- LaAuSb [P63/mmc], As substituting for Sb, 1 in 12: HSE06 calculated energy gap between occupied and unoccupied states 0.000 eV
- CuSnO3 [No. 148]: r²SCAN N(E) within ~0.4 eV of E_F 0.460 states/eV per atom, spin polarization P close to the Fermi level -99.91 %, highest spin magnetic moment among all atomic sites 0.659 μB
- NbMoSiGe3 [No. 38]: GGA-PBEsol calculated E_gap 0.00 eV
- Au5Ag4Al [No. 123]: EAM (force field) (remark: doubtful: it relaxed to a cell whose proportions differ from the given one's by over 8%) volume per atom 16.8 Å³ per atom
- Hf6AgSb2 [No. 189]: GGA-PBEsol frequency of the lowest Γ-point optical mode (negative values denote imaginary frequencies) 84.19 cm^-1
- YSc2In3N6 [No. 47], Si replacing N (next to 4 In and 2 Sc), 1 in 24: PET-OMat-S+D3(BJ) (machine-learned potential) ΔE_sub 4.63 eV
- Ti4FeRh(110) surface [No. 123], 8.5 Å film: vdW-DF2 E_vac − E_F 4.40 eV
- Zr2Se [No. 63]: r²SCAN volume per atom 21.9 Å³ per atom; vs observed: Zr2Se (Pnnm): volume = 19.98 Å³/atom (diffraction)
- ordered Ta0.5Nb0.5W2 [No. 164]: r2SCAN+SOC N(E) within ~0.2 eV of E_F 0.418 states/eV per atom
- tetragonal perovskite SrHfO3, Co replacing Hf, 1 in 6: GGA-PBEsol total magnetic moment per cell 1 μB, highest spin magnetic moment among all atomic sites 0.730 μB
- NbW2MoTe8 [No. 156], neutral Mo-on-W antisite defect (site 1 of 2), 36-atom cell, from the pure elements: r2SCAN+rVV10 formation enthalpy -0.68 eV
- FrCsMn2Br6 [No. 187]: r²SCAN (remark: not the ground state) ΔH_f -1.73 eV per atom
- IrRh2Co4Ni [I4/mmm]: r²SCAN net spin moment 1.43 Bohr magnetons per atom
- BaPd2Au(10-10) surface [No. 166], 8.0 Å film: HSE06 calculated E_gap 0.00 eV
- Cr3As [No. 223], neutral C interstitial, 32-atom cell: OFR2 N(E) within ~0.4 eV of E_F 0.918 states/eV per atom
- Ta3V2N5 [No. 187], neutral vacancy on the Ta sublattice (site 1 of 2), 40-atom cell, from the pure elements: HSE06 (remark: doubtful: it includes the strain energy of another functional's geometry) formation enthalpy 4.35 eV
- α-cristobalite BeF2 [P41212], (001) surface, 5.0 Å film: WC E_vac − E_CBM 1.43 eV
- V2AlN [No. 194]: AM05 N(E) within ~0.2 eV of E_F 0.665 states/eV per atom
- Zn2Cr3O8(100) surface [No. 12], 14.2 Å film: MACE-MPA-0 (machine-learned potential) surface energy γ 0.52 J m⁻²
- Cu2SnSSe2 [Cmc21]: GGA-PBEsol bulk elastic modulus 68 GPa
- FeSO4F [C2/c], Mn substituting for Fe, 1 in 4: GGA-PBEsol (remark: not the ground state) total magnetic moment per cell 19 μB, highest spin magnetic moment among all atomic sites 3.985 μB
- MgPbSSe [P-6m2], (11-20) surface, 6.0 Å film: HISS calculated E_gap 1.32 eV
- half-Heusler TiPtGe [No. 216], vanadium replacing Ti, 1 in 8: OFR2 total magnetic moment per cell 1 μB, highest spin magnetic moment among all atomic sites 1.248 μB
- Fe3Co5(11-20) surface [No. 156], 6.1 Å film: HSE06 E_vac − E_F 4.05 eV